MnP-type IrSi(110) surface (space group Pnma), 9.8 Å film by r²SCAN → work function 4.9 eV [measured: IrSi (Pnma): work function 5.08 eV (photoemission in UHV)]
Ba4Mg3 (space group Cmmm), Al-on-Mg substitution, 1 in 12 by r²SCAN → lattice constant a 6.788 Å, lattice constant b 11.96 Å, lattice constant c 7.413 Å, mean distance from the doped site to its 12 nearest neighbours 3.703 Å, change in volume per atom -1.735 %
NbAu4 (space group I4/mmm) by OFR2 (remark: doubtful: it includes the strain energy of another functional's geometry) → energy of formation -0.1 eV per atom
Pb2HgO2Cl2(010) surface (space group C2/m), 9.7 Å film by MS2 → electron affinity 3.1 eV
Pt2Cu (space group Cmcm) by TM (remark: doubtful: it includes the strain energy of another functional's geometry) → energy of formation -0.1 eV per atom
ordered ReS1.5Se0.5 (space group P-1), atomically thin sheet, 1 layer by rev-vdW-DF2 → energy of formation -0.5 eV per atom
Sc7NiCl12 (space group R-3), neutral Sc vacancy (next to 5 Cl and 1 Ni), 40-atom cell by HSE → calculated widest gap near the Fermi level 0.289 eV, calculated gap between filled and empty levels 0.289 eV, net spin moment of the cell 1 μB, largest spin moment on one atom 0.617 μB
ordered Hf0.5Zr0.5As0.5P0.5 (space group P-6m2), neutral Hf vacancy, 32-atom cell, from the pure elements by SevenNet-l3i5 (machine-learned potential) → defect formation energy 2.9 eV
YNiSn (space group P31m) by r²SCAN → density of states within about 0.4 eV of the Fermi level 0.415 states/eV per atom
SrMgAl3Si (space group P3m1) by GGA-PBEsol → energy of formation -0.2 eV per atom
HfTiVSe6 (space group Cm), atomically thin sheet, 2 layers by r²SCAN → density of states within about 0.2 eV of the Fermi level 0.347 states/eV per atom, spin polarisation near the Fermi level 68.33 %, largest spin moment on one atom 1.433 μB
tetragonal BaO2(100) surface, 3.8 Å film by HSE → electron affinity 1.2 eV
Pd5HgAs (space group P4/mmm), neutral Hg interstitial, 28-atom cell, from the pure elements by optB88-vdW (remark: doubtful: it includes the strain energy of another functional's geometry) → defect formation energy 2.4 eV
Ni2HfGe2 (space group P4/nmm) by GGA-PBEsol (remark: without LO-TO splitting) → top optical phonon 337 cm⁻¹
TaMoB, (001) film, about 8 Å thick (on the ordered crystal's own axes), with Re for the outermost Mo by GGA-PBEsol → mean distance to the nearest neighbour 2.202 Å, height between the outermost atoms 6.140 Å, distance from a replaced site to the nearest atom of the rest of the film 2.443 Å
PdNi7Ge2Si6 (space group Pm) by GGA-PBEsol → density of states within about 0.4 eV of the Fermi level 0.293 states/eV per atom
In4HgSeTe2 (space group P2/m), Ga substituting for Hg, 1 in 4 by LDA → substitution energy 0.4 eV
6R-TaSe2, Cl-on-Se substitution (site 2 of 4), 1 in 16 by rVV10 → density of states within about 0.4 eV of the Fermi level 0.485 states/eV per atom
ordered CuIn2.5Ga0.5P2S2 (space group I-42m) by PET-OMAD-S (machine-learned potential) → shear modulus (Hill average) 28.13 GPa, Young's modulus (Hill average) 74.34 GPa, highest zone-centre vibration of the computed cell 345.9 cm⁻¹, energy of mixing from CuIn3P2S2 and CuGa3P2S2 in the P-4m2 structure 1.368 meV/atom, Poisson's ratio (Hill average) 0.321, longitudinal speed of sound in a polycrystal 4.744 km/s
SrCaAg2As2 (space group P-3m1), (11-20) surface, 8.9 Å film by HSE → ionization potential 3.8 eV
RhPdZnAl (space group P4mm) by HSE12s → calculated band gap 0.0 eV
Ti3HfCN3 (space group Amm2) by SevenNet-l3i5 (machine-learned potential) → shear modulus (Hill average) 147.8 GPa, Young's modulus (Hill average) 373.3 GPa, Poisson's ratio (Hill average) 0.263
YMoN3 (space group C2/c) by HSE (remark: doubtful: it includes the strain energy of another functional's geometry) → energy of formation -1.0 eV per atom
Pt4Zn3Ga (space group I4/mmm) by GGA-PBEsol → energy of formation -0.6 eV per atom